How well do first-principles methods describe Sr7Nb6O21 (R-3)?

Volume
- calculated, r²SCAN: 13.29 Å³/atom
- calculated, r2SCAN+rVV10: 13.16 Å³/atom
- calculated, PBEsol: 13.09 Å³/atom
- experiment: 13.20 Å³/atom (diffraction)